According to LDA, galena (PbS) (Fm-3m) (+1% uniaxial strain along [110], other dimensions held) has an energy relative to the unstrained cell of 0.709 meV/atom and a uniaxial stress, positive in tension of 1.066 GPa.

At the MS-B86bl level, NaAg2AlF6 (R-3) shows an electron effective mass of 0.53 m_e.

According to HSE06+D3, Hf2S4Se2Zr (No. 8) has a density of 5.684 g/cm³, a mean distance to the nearest neighbour of 2.561 Å, a lattice constant a of 6.353 Å, a lattice constant b of 11.00 Å, a lattice constant c of 6.140 Å and a β of the conventional cell of 90.03 °.

According to vdW-DF-cx, FeSi2 (No. 69) has a magnetic moment of 0.00 μB/atom.

At the DSH level, zinc-blende BeS (F-43m) (-2% biaxial strain in the (110) plane) shows a calculated band gap of 4.35 eV. In experiments on unstrained BeS (F-43m), the band gap is 5.5 eV.

At the SevenNet-l3i5 (machine-learned potential) level, Ru2TaNbN4 (P3m1) (remark: doubtful: it relaxed to a cell whose proportions differ from the given one's by over 8%) shows a volume of 12.6 Å³/atom.

At the PBEsol level, wurtzite GaP (No. 186) (uniaxial strain ∥ [11-20]: +1.6%) shows an energy relative to the unstrained cell of 1.992 meV/atom and a uniaxial stress, positive in tension of 2.157 GPa.

According to rev-vdW-DF2, HgSnSr (No. 186) has a density of states within about 0.2 eV of the Fermi level of 0.176 states/eV per atom.

According to r2SCAN, K2Sb2Th (No. 164) has a lowest optical phonon at the zone centre (negative if imaginary) of 81.44 cm⁻¹.

At the r2SCAN+D3(BJ) level, Hf2Te2Se5S3 (P1) shows a hole mass (harmonic mean over directions) of 0.217 m_e, a highest zone-centre vibration of the computed cell of 298.8 cm⁻¹ and an energy of mixing from HfTeSe4 and HfTeS4 in the C2/m structure of -3.384 meV/atom.

According to PBEsol, Co4Ge4Zr3 (No. 71) ((001) biaxial strain, ε = -0.8%) (remark: without LO-TO splitting) has a highest zone-center phonon of 314 cm-1.

At the LDA level, 2H-Te2W (uniaxial strain ∥ [0001]: +0.8%) shows a lowest optical phonon at the zone centre (negative if imaginary) of 24.36 cm⁻¹.

According to PET-OMat-S (machine-learned potential), Ag2BaSi2 (No. 139) ((110) biaxial strain, ε = -1%) has a lowest optical phonon at the zone centre (negative if imaginary) of 68.14 cm⁻¹.

At the PBEsol level, Si4TaZr3 (No. 6) shows a volume of 16.6 Å³/atom.

According to AK13, Mg3O4V (No. 13) has a largest spin moment on one atom of 2.686 μB.

According to r2SCAN, AlGa3P3Sb (No. 8) has a calculated smallest direct gap of 1.069 eV.

At the r2SCAN level, chalcopyrite AgAlS2 (No. 122) ([001] axis strained by +2%, remaining dimensions unchanged) shows a static dielectric constant of 7.8.

At the DD-r2SCANH level, Pt2S8Se2Sn3 (No. 156) (uniaxial strain ∥ [11-20]: -1.5%) shows a calculated smallest direct gap of 2.188 eV.

According to HSE06, Al5RhW4 (No. 83) has a calculated band gap of 0.00 eV.

At the HSE06 level, Co2Ge2Y (No. 139) ((001) biaxial strain, ε = +3%) shows a density of states within about 0.2 eV of the Fermi level of 0.259 states/eV per atom, an energy relative to the unstrained cell of 23.09 meV/atom and a mean in-plane stress, positive in tension of 7.737 GPa.

At the SOGGA level, FeIn2RuSc2 (No. 38) ([100] axis strained by +3.6%, remaining dimensions unchanged) shows an energy relative to the unstrained cell of 14.74 meV/atom and a uniaxial stress, positive in tension of 7.481 GPa.

At the PBEsol level, α-O4Sr2V (No. 139) ((001) biaxial strain, ε = +3%) (remark: without LO-TO splitting) shows a highest zone-center phonon of 552 cm-1. In the lab, unstrained O4Sr2V (tetragonal K2NiF4-type, I4/mmm) shows a highest zone-centre phonon of 612 cm⁻¹ (ceramic, 13 K, infrared reflectivity).

According to PBEsol, CNb2 (No. 164) (uniaxial strain ∥ [0001]: -1.2%) has a volume of 13.7 Å³/atom.

According to PET-OMAD-S (machine-learned potential), CsIn2RbSe4 (No. 187) has a volume of 28.9 Å³/atom.

At the PBEsol level, TaW2Nb (Immm) shows a volume of 16.5 Å³/atom.

According to PBEsol, CHf2N2Ti2 (No. 44) has a bulk modulus of 228 GPa.

According to r2SCAN+rVV10, beta-Sn (I41/amd) (+1% uniaxial strain along [100]) has a density of states within about 0.2 eV of the Fermi level of 0.437 states/eV per atom, a mean Fermi velocity of 13.34 10⁵ m/s, an energy relative to the unstrained cell of 0.364 meV/atom and a uniaxial stress, positive in tension of 0.489 GPa.

At the r2SCAN level, CdMgS5Zn3 (No. 160) ([1-100] axis strained by +2%, remaining dimensions unchanged) shows an energy relative to the unstrained cell of 2.761 meV/atom and a uniaxial stress, positive in tension of 2.051 GPa.

At the HSE06 level, AsCdInS (No. 160) ([0001] axis strained by +1.5%, remaining dimensions unchanged) shows a calculated band gap of 0.78 eV.

According to PET-OMAD-S (machine-learned potential), SnGe5Se5Te (P3m1) (at 1.5 GPa) (remark: without LO-TO splitting) has a highest zone-center phonon of 195 cm-1.

At the PBEsol level, O2Ti3VZr2 (No. 44) (uniaxial strain ∥ [010]: -3.6%) shows a volume of 13.7 Å³/atom.

According to HSE06, CdH6IrNa (No. 216) (at p = 5 GPa) has a volume of 8.7 Å³/atom.